With vdW-DF-cx, we obtain for tetragonal RuTi2B2 (#127) a calculated band gap of 0.00 eV.
With DFT-r2SCAN, we obtain for ScIrCoAl (I-4m2) a calculated band gap of 0.00 eV.
With DFT-HSE06, we obtain for MgInZr8Au2 (I4/mmm) a calculated band gap of 0.00 eV.
With DFT-HSE06, we obtain for TaPd2 (C2/m) a calculated band gap of 0.00 eV.
With BEEF-vdW, we obtain for TiNbSi4 (F222) a calculated band gap of 0.00 eV.
With DFT-r2SCAN, we obtain for rhombohedral CsBrF2 (#166) a calculated band gap of 3.65 eV.
With DFT-r2SCAN, we obtain for tetragonal ordered Ge0.125Si0.875 (#121) (+1% (001) biaxial strain) a calculated band gap of 0.60 eV.
With DD-RSH-CAM, we obtain for monoclinic Nb3LiO8 (#8) (at p = 4 GPa) a calculated band gap of 5.06 eV. Experiment gives Nb3LiO8 (P21/c) at ambient pressure a band gap of 3.89 eV (powder, optical absorption edge).
Calculations on hexagonal IrGe (#194) (same cell size and shape as IrSn) with DFT-HSE06 yield a calculated band gap of 0.00 eV. As measured, unstrained IrGe (B13, MnP type, Pnma) has a band gap of 0 eV (a metal, no gap).
With DFT-HSE06, we obtain for orthorhombic Rh2Zr2ZnMg (#74) a calculated band gap of 0.00 eV.
With DFT-HSE06, we obtain for tetragonal Cu4Ti (#87) a calculated band gap of 0.00 eV.
With DFT-HSE06, we obtain for tetragonal ordered Ba0.5Sr0.5Te (#123) (at p = 3 GPa) a calculated band gap of 2.20 eV.